First-principles data

crystal  symmetry  system  functional  remark  highest zone-center phonon frequency [cm-1]  experimental value
NaCl-type gallium(II) telluride  -  under biaxial strain of +1.5% in the (001) plane  optB88-vdW  without LO-TO splitting  94  unstrained GaTe (monoclinic, C2/m): highest zone-centre phonon = 283.8 cm⁻¹ (angle-resolved polarized Raman)
As1 Ga1 In3 P1 Sb2  No. 8  biaxially strained by -1.5% in the (001) plane, cell otherwise fixed  PET-OMAD-S (machine-learned potential)  without LO-TO splitting  341  -